DFT results

formula	space group	system	functional	remark	result	measured
hexagonal CoCu	P-6m2, #187	-	PET-OMat-S (machine-learned potential)	-	elastic constant C44 48.78 GPa	-
tetragonal ordered In0.6Al0.4P	I-4m2, #119	-	GFN1-xTB (tight binding)	-	volume 24.4 Å³/atom	-
cubic ordered MnTe0.75Se0.25	Pm-3m, #221	-	DFT-PBEsol	not the ground state	volume 21.2 Å³/atom	-
Sb3BiSe2Te4	-	ultrathin sheet	DFT-PBE	-	electron affinity 4.46 eV	-
monoclinic Al6Te2Se3S	Cm, #8	-	PET-OMAD-S+D3(BJ) (machine-learned potential)	without LO-TO splitting	top optical phonon 453 cm-1	-
rutile GeO2	P4_2/mnm, #136	pressure: 5 GPa	DFT-PBEsol	-	lattice constant a 4.388 Å; lattice constant c 2.877 Å; density 6.274 g/cm³; mean distance to the nearest neighbour 1.878 Å; shortest distance from Ge to its first shell of neighbours 1.878 Å; longest distance from Ge to its first shell of neighbours 1.896 Å	GeO2 (C4 (rutile) type, P42/mnm) at ambient pressure: a = 4.4, c = 2.87 Å; GeO2 (tetragonal, P42/mnm) at ambient pressure: density = 6.24 g/cm³
cubic TaAs	Fm-3m, #225	-	DFT-PBE	-	volume 18.3 Å³/atom	-
wurtzite ZnSe	-	+0.75% (0001) biaxial strain	PET-MAD-S 1.6 (machine-learned potential)	-	energy relative to the unstrained cell 0.967 meV/atom; mean in-plane stress, positive in tension 0.900 GPa	-
Sr2TiZrO6	Fm-3m	-	DFT-PBEsol	-	energy of formation -3.32 eV/atom	-
monoclinic CaCu2ZrS4	Pc, #7	-	SevenNet-0 (machine-learned potential)	-	volume 19.1 Å³/atom	-
monoclinic Y4AsO4Cl	C2/m, #12	-	SevenNet-l3i5 (machine-learned potential)	without LO-TO splitting	top optical phonon 518 cm-1	-
InFeSe2	I4/mcm	-	DFT (LDA)	doubtful	density 6.716 g/cm³; mean distance to the nearest neighbour 2.362 Å; lattice constant a 7.708 Å; lattice constant c 5.469 Å; mean distance from the Fe site to its 4 nearest neighbours 2.238 Å	-
Ba2PbO4	I4/mmm	on the lattice of Ba2SnO4	DFT-PBE	-	shear modulus (Hill average) 52.00 GPa; Young's modulus (Hill average) 136.5 GPa; elastic constant C11 217.5 GPa; elastic constant C12 60.27 GPa; elastic constant C13 81.39 GPa	-
tetragonal Cs2AgSbCl6	P4/mmm, #123	pressure: 6 GPa	DFT-PBE	-	volume 27.2 Å³/atom	Cs2AgSbCl6 (Fm-3m) at ambient pressure: volume = 30.32 Å³/atom (213 K, diffraction)
SrPbTiSnO6	P4/nmm	-	DFT-PBE	-	highest zone-centre vibration of the computed cell 808.1 cm⁻¹; energy relative to the F-43m order 11.26 meV/atom	-
tetragonal TaO2	I4_1/amd, #141	pressure: 6 GPa	DFT-PBEsol	-	volume 11.3 Å³/atom	TaO2 (I41/a) at ambient pressure: volume = 11.31 Å³/atom (diffraction)